Simulation summary

Within DFT-PBEsol, ZrNbV<sub>4</sub> (#216) (remark: without LO-TO splitting) is found to have a highest phonon wavenumber at q = 0 (without LO–TO splitting) of 310 cm⁻¹.
Within DFT (r2SCAN), Y<sub>3</sub>CuZrS<sub>7</sub> (#186) (remark: without LO-TO splitting) is found to have a highest phonon wavenumber at q = 0 (without LO–TO splitting) of 397 cm⁻¹.
γ-Si3N4 (Fd-3m) was studied in r2SCAN+D3(BJ) (remark: without LO-TO splitting), where its highest phonon wavenumber at q = 0 (without LO–TO splitting) equals 994 cm⁻¹. Measurements on Si3N4 (P63/m) find a highest zone-centre phonon of 1047 cm⁻¹ (Raman).
Within DFT-PBEsol, SnSi2 (I-4m2) (at 2 GPa) (remark: without LO-TO splitting) is found to have a highest phonon wavenumber at q = 0 (without LO–TO splitting) of 449 cm⁻¹.
CsMgZn<sub>3</sub>As<sub>3</sub> (#25) was studied in PET-OMAD-S (machine-learned potential) (remark: without LO-TO splitting), where its highest phonon wavenumber at q = 0 (without LO–TO splitting) equals 302 cm⁻¹.
Within DFT (r2SCAN), D019 WCo<sub>3</sub> (#194) (ε<sub>biax</sub> = -1% in the (0001) plane) (remark: without LO-TO splitting) is found to have a highest phonon wavenumber at q = 0 (without LO–TO splitting) of 314 cm⁻¹.
ZrZnCuIn (F-43m) was studied in hybrid DFT (HSE06) (remark: without LO-TO splitting), where its highest phonon wavenumber at q = 0 (without LO–TO splitting) equals 190 cm⁻¹.
Within DFT-PBEsol, TaW<sub>2</sub>Ru (#216) (remark: without LO-TO splitting) is found to have a highest phonon wavenumber at q = 0 (without LO–TO splitting) of 196 cm⁻¹.
Ti<sub>3</sub>TaIn<sub>2</sub> (#123) (at a pressure of 10 GPa) was studied in DFT-PBEsol (remark: without LO-TO splitting), where its highest phonon wavenumber at q = 0 (without LO–TO splitting) equals 274 cm⁻¹.
alpha-quartz silicon dioxide (#154) was studied in DFT (r2SCAN) (remark: without LO-TO splitting), where its highest phonon wavenumber at q = 0 (without LO–TO splitting) equals 1163 cm⁻¹. When it is measured, the highest zone-centre phonon is 1157 cm⁻¹ (1.5 K, infrared reflectivity fit).
Within DFT-PBEsol, ZrAuAl (P63/mmc) (+1.5% uniaxial strain along [11-20]) (remark: without LO-TO splitting) is found to have a highest phonon wavenumber at q = 0 (without LO–TO splitting) of 315 cm⁻¹.
Within PBEsol+D3(BJ), CsLiS (#187) (remark: without LO-TO splitting) is found to have a highest phonon wavenumber at q = 0 (without LO–TO splitting) of 409 cm⁻¹.
Within PET-OMat-S (machine-learned potential), ZrTa<sub>5</sub>C<sub>6</sub> (#164) (remark: without LO-TO splitting) is found to have a highest phonon wavenumber at q = 0 (without LO–TO splitting) of 667 cm⁻¹.
Within PET-OMAD-S (machine-learned potential), Ga4N3P (Cm) (remark: without LO-TO splitting) is found to have a highest phonon wavenumber at q = 0 (without LO–TO splitting) of 590 cm⁻¹.
Within N12, sodium aluminum iodide (#82) (with the lattice vectors of CuAlI<sub>4</sub>) (remark: without LO-TO splitting) is found to have a highest phonon wavenumber at q = 0 (without LO–TO splitting) of 347 cm⁻¹.
Bi2Te3-type diindium tritelluride (-2.4% axial strain in the [0001] direction) was studied in HSE06+D3(BJ) (remark: without LO-TO splitting), where its highest phonon wavenumber at q = 0 (without LO–TO splitting) equals 159 cm⁻¹.